DFT results

At the DFT-PBEsol level, Ge4NbO16Ti2Zr in #23 shows a highest spin moment of any atom of 0.024 μB and an energy of mixing ΔE_mix (reference states: Ge2ZrTiO8 and Ge2NbTiO8, both in space group C222) of 0.328 meV per atom.
According to DFT-r2SCAN, the Co2Si2TiV(100) surface in #31 (5.4 Å film) has a WF of 4.7 eV.
According to DFT-PBE, a sheet of Sn3S4Se2 in C2/m (1 layer) (remark: doubtful: it includes the strain energy of another functional's geometry) has an enthalpy of formation of -0.4 eV/atom.
At the SevenNet-0 (machine-learned potential) level, ordered Cd0.6Zn0.1Hg0.3Se0.2Te0.8 in #5 shows an enthalpy of formation of -0.4 eV/atom.
At the HSE06@PBE level, a sheet of BN in #42 (5 layers) shows a computed minimum direct band gap of 5.812 eV. In the lab, BN (hexagonal (h-BN), P63/mmc) shows a smallest direct gap of 6.4 eV (film, 300 K, photocurrent spectroscopy).
At the DFT-PBEsol level, the C2TaTi(11-20) surface in #166 (7.7 Å film) shows a WF of 4.0 eV.
At the DFT-PBEsol level, the ordered Ga0.5Al0.5BN2(11-20) surface in #156 (4.3 Å film) shows an ionization energy of 5.0 eV.
According to PET-OMat-S (machine-learned potential), V_{Ta}^0 in Cu3Au-type Ir3Ta (32-atom cell, Ir-rich) has a defect formation enthalpy ΔHf of 2.1 eV.
According to DFT-PBE, Vac_{Nb}^0 (site 1 of 2) in C4HfNb2V in #160 (32-atom cell) has an average outward movement of the atoms coordinating the defect site of 0.017 Å and a maximum host-atom displacement Δr_max of 0.097 Å.
According to DFT-PBE, the Ga4Ru3(001) surface in #12 (9.6 Å film) has a WF of 4.2 eV.
At the PET-OMat-S+D3(BJ) (machine-learned potential) level, ordered SnSe0.75S1.25 in #8 shows a compression modulus of 35 GPa.
At the MACE-MPA-0 (machine-learned potential) level, a neutral Hf vacancy in anatase HfO2 in I41/amd (30-atom cell, Hf-rich) shows a defect formation enthalpy ΔHf of 16.4 eV.
According to rev-vdW-DF2, Ti_{Sc} in Ge2SbScTe5 in #156 (1 in 4) has a net spin magnetisation per cell of 0.997 μB and a highest spin moment of any atom of 0.695 μB.
At the DFT-r2SCAN level, the AsNiSe(001) surface in #198 (8.8 Å film) (remark: doubtful: it includes the strain energy of another functional's geometry) shows a specific surface energy of 0.5 J/m².
According to PET-OMat-S (machine-learned potential), the B35 FeGe(10-10) surface (11.5 Å film) has a specific surface energy of 1.2 J/m².
At the DFT-PBE level, AlAsGaN in #156 (remark: doubtful: it includes the strain energy of another functional's geometry) shows an enthalpy of formation of -0.2 eV/atom.
According to HSEsol, V substituting for Cd in Cd2TeSe in P-4m2 (1 in 16) has a computed largest energy gap near the Fermi level of 0.811 eV, a computed E_gap (HOMO-LUMO) of 0.398 eV, a net spin magnetisation per cell of 3 μB and a highest spin moment of any atom of 2.199 μB.
At the DFT-PBEsol level, the α-CuInSe2(110) surface (4.1 Å film) shows a conduction band minimum below the vacuum level of 4.0 eV. When CuInSe2 (chalcopyrite, I-42d) is measured, the electron affinity is 4.6 eV (p-type).
According to DFT-r2SCAN, Zr_{i}^0 in ordered Hf0.25Zr0.75O2 in #25 (24-atom cell) has a maximum host-atom displacement Δr_max of 0.205 Å.
According to DFT-PBE, the Ge(001) surface in #96 (10.5 Å film, hydrogen-capped) has a conduction band minimum below the vacuum level of 3.9 eV.
According to PBE+SOC, the AsGa3P2(010) surface in #44 (11.7 Å film) has an ionization energy of 5.1 eV.
At the PBE+D3(BJ)+SOC level, ordered K0.5Rb0.5SrCl3 in #65 shows a computed energy gap of 4.9 eV.
According to DFT-PBEsol, the CoGeNiSi(010) surface in #26 (17.5 Å film) has a WF of 4.4 eV.
According to DFT-r2SCAN, the (11-20) surface of rhombohedral Sb in R-3m (8.8 Å film) (remark: doubtful: it includes the strain energy of another functional's geometry) has a specific surface energy of 0.4 J/m².